Computed values

In experiments on unstrained AlAs (F-43m), the volume is 22.67 Å³/atom (diffraction). When AlAs (aluminum arsenide) ((111) in-plane biaxial strain of +2%) is calculated with WC, the volume is 24.0 Å³/atom. When HfGeTi2O8 [P2, no. 3] is calculated with PBE, the volume is 12.2 Å³/atom. When Rb2TaCl6 [Fm-3m, no. 225] is calculated with r²SCAN, the volume is 28.3 Å³/atom. We ran PBE on Zr9MoCr3Ni [P63/mmc] and found that its volume is 19.2 Å³/atom. When CdZnTe2 [Cm] (+3% biaxial strain in the (001) plane) is calculated with bond-order (force field), the volume is 31.5 Å³/atom. We ran PBE on ScZnAuC2 [P-4m2, no. 115] and found that its volume is 15.3 Å³/atom. When BaScInSi2 [Cmmm, no. 65] is calculated with PBE, the volume is 25.2 Å³/atom. We ran PBEsol on RuPd2NiSi2 [P3m1, no. 156] and found that its volume is 13.0 Å³/atom.